{"compound": "NiBrI", "space_group": "R3m, No. 160", "system": "(0001) plane strained biaxially by +4.5%, remaining dimensions unchanged", "method": "rev-vdW-DF2", "average nearest-neighbour interatomic distance [Å]": 2.678, "shortest center-to-vertex distance in the Ni coordination polyhedron [Å]": 2.656, "longest Ni bond length in the first coordination shell [Å]": 2.721}
{"compound": "IrCo", "space_group": "R-3m", "method": "DFT-PBE", "cell parameter a [Å]": 2.666, "cell parameter along the c axis [Å]": 12.60, "ρ [g/cc]": 16.13, "average nearest-neighbour interatomic distance [Å]": 2.604}
{"compound": "NbW2ReS8 (niobium tungsten rhenium sulfide)", "space_group": "P3m1, No. 156", "method": "PBE+D3(BJ)", "density of states within about 0.4 eV of the Fermi energy [states/eV per atom]": 0.362, "spin polarization near the Fermi level [%]": 11.70}
{"compound": "YPtAl intermetallic", "space_group": "P-62m, No. 189", "system": "same cell size and shape as YPtIn", "method": "LAK", "computed band gap [eV]": 0.00}
{"compound": "cubic Rb3Bi", "method": "SCAN", "mean atomic volume [A^3/atom]": 45.1}
{"compound": "SnSiO4", "space_group": "Cmmm, No. 65", "system": "[001]–[010] shear strain: +6.75%", "method": "DFT (r2SCAN)", "minimum optical phonon frequency ω_min at the Γ point (imaginary modes negative) [cm⁻¹]": 148.1, "average ε∞": 3.752, "long-wavelength refractive index n∞ averaged over polarisation directions": 1.937}
{"compound": "NbCr2Si6 (niobium chromium silicide)", "space_group": "C222, No. 21", "system": "under biaxial strain of -2% in the (001) plane", "method": "DFT-PBE", "computed band gap [eV]": 0.00}
{"compound": "Ca2FeNbO6 (calcium iron niobium oxide)", "space_group": "P4/mmm, No. 123", "method": "CHGNet 0.3.0 (machine-learned potential)", "minimum optical phonon frequency ω_min at the Γ point (imaginary modes negative) [cm⁻¹]": -159.6}
{"compound": "SnSb2Te4", "system": "2D sheet", "method": "DFT (r2SCAN)", "electron affinity χ [eV]": 4.24}
{"compound": "In3GaSb2P2", "space_group": "Cmm2, No. 35", "system": "pressure: 1 GPa", "method": "DFT-PBEsol", "mean atomic volume [A^3/atom]": 27.8}
{"compound": "Heusler TiFe2Sn", "space_group": "Fm-3m, No. 225", "system": "under biaxial strain of +0.5% in the (001) plane", "method": "DFT-PBEsol", "remark": "doubtful", "density of states within about 0.2 eV of the Fermi energy [states/eV per atom]": 0.142}
{"compound": "BeCl2 (beryllium chloride)", "space_group": "P-3m1, No. 164", "method": "DFT (LDA)", "remark": "doubtful: it includes the strain energy of another functional's geometry", "total-energy difference E − E_Ibam [meV per atom]": 171.3}
{"compound": "BaCaTiO4", "space_group": "I4mm", "system": "+1.6% biaxial strain in the (100) plane", "method": "DFT-PBEsol", "computed band gap [eV]": 1.78}
{"compound": "α-lithium aluminate", "space_group": "R-3m, No. 166", "system": "under biaxial strain of -1.2% in the (0001) plane", "method": "PET-MAD-S 1.6 (machine-learned potential)", "strain-induced change in total energy [meV per atom]": 3.718, "average in-plane normal stress (+ tensile, − compressive) [GPa]": -6.395}
{"compound": "Zr5C2N3", "space_group": "R-3m, No. 166", "method": "DFT (LDA)", "density of states within about 0.2 eV of the Fermi energy [states/eV per atom]": 0.231}
{"compound": "Zn6SeS2Te3", "space_group": "P31m, No. 157", "method": "DFT (r2SCAN)", "mean atomic volume [A^3/atom]": 24.5}
{"compound": "BaCaHf2O6 (barium calcium hafnium oxide)", "space_group": "P4mm, No. 99", "method": "MACE-MPA-0 (machine-learned potential)", "remark": "without LO-TO splitting", "highest-frequency Γ mode without LO–TO splitting [cm⁻¹]": 767}
{"compound": "PbSbAsO6", "space_group": "P312, No. 149", "method": "DFT-PBE", "minimum optical phonon frequency ω_min at the Γ point (imaginary modes negative) [cm⁻¹]": 74.65, "average ε∞": 4.524, "long-wavelength refractive index n∞ averaged over polarisation directions": 2.127, "birefringence n∥ − n⊥ relative to the optic axis": -0.039}
{"compound": "Sc5In2N7 (scandium indium nitride)", "space_group": "C2/m, No. 12", "system": "(010) plane strained biaxially by +1.6%, remaining dimensions unchanged", "method": "SevenNet-0 (machine-learned potential)", "strain-induced change in total energy [meV per atom]": 7.961, "average in-plane normal stress (+ tensile, − compressive) [GPa]": 6.522}
{"compound": "Ta5Nb3C8 (tantalum niobium carbide)", "space_group": "R3m, No. 160", "system": "ε_[0001] = +0.75%, uniaxial", "method": "DFT-PBE", "cell parameter a [Å]": 3.162, "cell parameter along the c axis [Å]": 62.54, "ρ [g/cc]": 11.77, "average nearest-neighbour interatomic distance [Å]": 2.238, "shortest center-to-vertex distance in the Ta coordination polyhedron [Å]": 2.228, "longest Ta bond length in the first coordination shell [Å]": 2.248}
{"compound": "Zr2WTiSi4 (zirconium tungsten titanium silicide)", "space_group": "Pm, No. 6", "method": "DFT (LDA)", "cell parameter a [Å]": 5.076, "lattice constant b [Å]": 3.705, "cell parameter along the c axis [Å]": 6.572, "ρ [g/cc]": 7.078, "average nearest-neighbour interatomic distance [Å]": 2.506, "angle between the a and c axes of the conventional cell [deg]": 92.02}
{"compound": "LiAgCl2 (lithium silver chloride)", "space_group": "R-3m, No. 166", "system": "ε_[0001] = -1%, uniaxial", "method": "PBE0@PBE", "computed direct band gap [eV]": 5.285}
{"compound": "CuAlAsBr", "space_group": "I212121", "system": "+0.8% biaxial strain in the (001) plane", "method": "DFT-PBE", "longest Al bond length in the first coordination shell [Å]": 2.528, "strain component in the direction normal to (001) [%]": -0.751}
{"compound": "trigonal tellurium", "system": "ε_[0001] = +3.6%, uniaxial", "method": "DFT-PBE", "remark": "without LO-TO splitting", "highest-frequency Γ mode without LO–TO splitting [cm⁻¹]": 123, "measured": "unstrained Te (trigonal, P3121): highest zone-centre phonon 140 cm⁻¹ (300 K, Raman scattering)"}
{"compound": "cubic scandium nitride", "method": "SevenNet-0 (machine-learned potential)", "polycrystalline longitudinal elastic wave velocity vl [km/s]": 8.442, "transverse acoustic velocity vT in polycrystalline form [km/s]": 4.778, "elastic Debye temperature θD [K]": 701.1, "measured": "Debye temperature 721 K"}
{"compound": "HfTi2NbSi8", "space_group": "Pm", "method": "PET-OMAD-S (machine-learned potential)", "remark": "without LO-TO splitting", "highest-frequency Γ mode without LO–TO splitting [cm⁻¹]": 447}
{"compound": "PtSSe", "system": "2D sheet", "method": "HSE03", "computed band gap [eV]": 2.13}
{"compound": "alpha-BiB3O6", "space_group": "C2", "method": "DFT-PBEsol", "minimum optical phonon frequency ω_min at the Γ point (imaginary modes negative) [cm⁻¹]": 125.5, "average ε∞": 3.495, "long-wavelength refractive index n∞ averaged over polarisation directions": 1.869, "measured": "electronic permittivity 2.9 (monoclinic, single crystal, along b, 300 K, polarized IR reflectivity), refractive index 1.8111 (at 589 nm, middle principal value)"}
{"compound": "15R-silicon carbide", "system": "under biaxial strain of -0.5% in the (0001) plane", "method": "MEAM (force field)", "mean atomic volume [A^3/atom]": 10.3, "measured": "unstrained SiC (P3m1): volume 10.33 Å³/atom (diffraction)"}
{"compound": "Ca4Mg7Zn intermetallic", "space_group": "Amm2, No. 38", "system": "under biaxial strain of +2% in the (001) plane", "method": "PBE+D3(BJ)", "density of states within about 0.4 eV of the Fermi energy [states/eV per atom]": 0.674}
{"compound": "Ru2FeSn intermetallic", "space_group": "Fm-3m, No. 225", "method": "DFT (r2SCAN)", "mean Fermi velocity ⟨vF⟩ [10⁵ m/s]": 4.578, "largest local spin magnetic moment μ_spin [Bohr magnetons]": 3.312, "measured": "ordered moment 3.16 μB (for Fe, at 15 K, by neutron diffraction, on a powder)"}
{"compound": "Y2Mn2S7 (yttrium manganese sulfide)", "space_group": "Fd-3m, No. 227", "system": "ferromagnetic", "method": "hybrid DFT (HSE06)", "net magnetization [μB/atom]": 0.55}